Simulation summary

LaInGeN2O2 in P3m1
functional: HSE06
calculated direct band gap: 2.148 eV

Y2ZnMnO6 in C2/m, spins ferromagnetic
functional: PBEsol
net magnetization: 0.30 μB/atom

PdPt4Ni3 in I4/mmm
functional: PBEsol
C13: 197.2 GPa
C33: 306.7 GPa
C44: 123.2 GPa
maximum site-projected spin moment: 0.728 μB
Poisson's ratio (Voigt–Reuss–Hill average): 0.329
longitudinal wave speed c_L in a polycrystal: 4.748 km s⁻¹

CaC2 in I4/mmm, at 6 GPa
functional: PBEsol
remark: without LO-TO splitting
highest phonon wavenumber at q = 0 (without LO–TO splitting): 1877 cm-1
expt.: CaC2 (I4/mmm) at ambient pressure: highest zone-centre phonon 1858 cm⁻¹ (Raman)